DFT results

Ti1 W1 [P3m1] by PBEsol => average volume per atom 16 Å³/atom
D022 NbAl3 [I4/mmm], +3.6% uniaxial strain along [001] by r2SCAN => average volume per atom 16 Å³/atom
SnPt3S2Se6, sheet, +1.6% uniaxial strain along a shortest lattice vector by PBE => theoretical E_gap 1.0 eV
Ag1 Zr1 [R3̄m] by r2SCAN => density of states within about 0.2 eV of the Fermi energy 0.994 states/eV per atom, average band velocity magnitude at E_F 4.211 10⁵ m/s, energy difference ΔE with respect to the P4/nmm phase 260.8 meV atom⁻¹
O6 Ru1 Sn1 Sr2 [I4/m], at a pressure of 2.5 GPa by vdW-DF => net magnetic moment μ 0.2 μ_B/atom
O6 Si2 Ti1 [C2], under uniaxial strain of +2% in the [010] direction by LAK => average volume per atom 14 Å³/atom
Ge1 O6 Si2 [C222] by r²SCAN+rVV10 => average volume per atom 14 Å³/atom
Mn4 Ni3 Pd1 [Im3̄m] by LDA => density of states within about 0.4 eV of the Fermi energy 0.886 states/eV per atom, highest spin magnetic moment among all atomic sites 3.054 μ_B
Bi1 Sb1 Se3, atomically thin sheet, uniaxial strain ε_xx = -2%, x ∥ shortest lattice vector by r²SCAN+D3(BJ) (remark: doubtful) => electron affinity (EA) 4.9 eV
N3 Nb1 Ta1 V1 [P6̄], -4.5% equibiaxial strain in (0001) by PBEsol (remark: doubtful: the k-mesh, or the interpolation on it, may be too coarse) => density of states within about 0.2 eV of the Fermi energy 0.198 states/eV per atom
Se4 V1 W1 [P6̄m2], using the WMoSe₄ cell parameters by PBEsol => density of states within about 0.2 eV of the Fermi energy 0.228 states/eV per atom, spin polarization near E_F -23.93 %, highest spin magnetic moment among all atomic sites 1.109 μ_B
PbFCl-type BiOBr by PBE+D3(BJ) => reciprocal of the direction-averaged inverse hole effective mass 1.036 m₀
Mg1 O3 Si1 [C2/m], under uniaxial strain of +1.5% in the [010] direction by PBEsol => average electron effective mass 0.42 m₀
SiGe5Sb8 [Pm] by r²SCAN+D3(BJ) => density of states within about 0.4 eV of the Fermi energy 0.259 states/eV per atom
hexagonal MgB₂ by PET-OMAD-S (machine-learned potential) => average volume per atom 9 Å³/atom; vs measured: volume = 9.68 Å³/atom (diffraction)
C2 Si1 Ti1 [P6₃mc] by PBEsol => reciprocal of the direction-averaged inverse hole effective mass 0.716 m₀